Calculations on CuZn3Sn2 (space group Pmm2) (+1.5% biaxial strain in the (100) plane) with PBEsol yield a cell parameter a of 2.880 Å, a length of lattice vector b of 6.349 Å, a c-axis length of 6.250 Å, a ρ_calc of 7.225 g cm⁻³, a nearest-neighbor distance averaged over all atoms of 2.597 Å and a minimum first-shell coordination distance d_min of Cu of 2.445 Å.
When Pb1 S4 Sc2 (Pnma) is measured, a = 11.659, b = 3.753, c = 13.693 Å (diffraction, on the paper's own axes). When unstrained Pb1 S4 Sc2 (orthorhombic) is measured, the density is 4.711 g/cm³ (X-ray density). With PBEsol, we obtain for Pb1 S4 Sc2 (space group Pnma, orthorhombic) (+1.2% biaxial strain in the (001) plane) a cell parameter a of 11.72 Å, a length of lattice vector b of 3.773 Å, a c-axis length of 13.46 Å, a ρ_calc of 4.748 g cm⁻³, a nearest-neighbor distance averaged over all atoms of 2.617 Å and a minimum first-shell coordination distance d_min of S of 2.519 Å.
Calculations on B1 In1 P2 (space group R3m, rhombohedral) with PBE yield a cell parameter a of 3.687 Å, a c-axis length of 37.74 Å, a ρ_calc of 4.207 g cm⁻³, a nearest-neighbor distance averaged over all atoms of 2.171 Å, a minimum first-shell coordination distance d_min of In of 2.446 Å and a first-shell In bond distance (max.) of 2.554 Å.
Calculations on Zn6MoWN8 (space group Pm) (+1% biaxial strain in the (010) plane) with r2SCAN yield a cell parameter a of 5.364 Å, a length of lattice vector b of 6.457 Å, a c-axis length of 5.695 Å, a ρ_calc of 6.601 g cm⁻³, a nearest-neighbor distance averaged over all atoms of 1.933 Å and a minimum first-shell coordination distance d_min of W of 1.869 Å.
Calculations on Ge1 Mg1 Na2 O4 (space group C2/m, monoclinic) (-1.5% biaxial strain in the (001) plane) with PBEsol yield a cell parameter a of 10.65 Å, a length of lattice vector b of 2.944 Å, a c-axis length of 5.207 Å, a ρ_calc of 4.272 g cm⁻³, a nearest-neighbor distance averaged over all atoms of 2.037 Å and a minimum first-shell coordination distance d_min of Ge of 1.892 Å.
Calculations on ordered Ta0.5Nb0.5Co2 (space group R-3m, rhombohedral) (spins ferromagnetic) with PBEsol yield a cell parameter a of 4.704 Å, a c-axis length of 23.05 Å, a ρ_calc of 11.49 g cm⁻³ and a nearest-neighbor distance averaged over all atoms of 2.485 Å.
Calculations on CuFeC2O6 (space group R-3) with PBE yield a cell parameter a of 4.714 Å, a c-axis length of 15.34 Å, a ρ_calc of 4.041 g cm⁻³, a nearest-neighbor distance averaged over all atoms of 1.466 Å, a minimum first-shell coordination distance d_min of Fe of 2.087 Å and a first-shell Fe bond distance (max.) of 2.087 Å.
Calculations on CoFeNi2 (space group P4mm) (+2% uniaxial strain along [001]) with PBE yield a cell parameter a of 2.472 Å, a c-axis length of 7.312 Å, a ρ_calc of 8.629 g cm⁻³, a nearest-neighbor distance averaged over all atoms of 2.472 Å, a minimum first-shell coordination distance d_min of Ni of 2.472 Å and a first-shell Ni bond distance (max.) of 2.534 Å.